First-principles data

ZnPt₃O₆ (Cmmm) by r²SCAN -> incompressibility 221 GPa
CaPtP (I4₁md) by r²SCAN -> incompressibility 109 GPa
KTlGeTe₅ (I4/mcm) by r²SCAN+rVV10 -> incompressibility 24 GPa
strontium nickel tungstate (I4/m) by r²SCAN+U+rVV10 -> incompressibility 160 GPa
Hf₆In₂N (Fm3̄m) by r²SCAN -> incompressibility 135 GPa
SrGaSiH (P3m1) by r²SCAN+rVV10 -> incompressibility 58 GPa
Cu₂GeSeS₂ (Cmc2₁) by r²SCAN -> incompressibility 76 GPa
SmMnSi₂ (Cmcm) by r²SCAN -> incompressibility 89 GPa
MnPt₄Zn₃ (P4/mmm) by r²SCAN -> incompressibility 192 GPa
Ba24Zr5ReO36 (P-3) by r²SCAN -> incompressibility 84 GPa
AgHg₂AlTe₄ (I4̄2m) by r²SCAN+rVV10 -> incompressibility 46 GPa
LaAu₄Zn₂ (I4/mmm) by r²SCAN -> incompressibility 112 GPa
gadolinium manganite (Pnma) by r²SCAN -> incompressibility 164 GPa; vs experiment: bulk modulus = 175 GPa (orthorhombic perovskite, 300 K, synchrotron powder XRD in DAC)
Ta₂Cu (I4/mcm) by PBEsol -> incompressibility 217 GPa
anti-CdI2-type dititanium monoxide (P3̄m1) by r²SCAN -> incompressibility 198 GPa
CaBi₂O₄ (C2/m) by r²SCAN+rVV10 -> incompressibility 56 GPa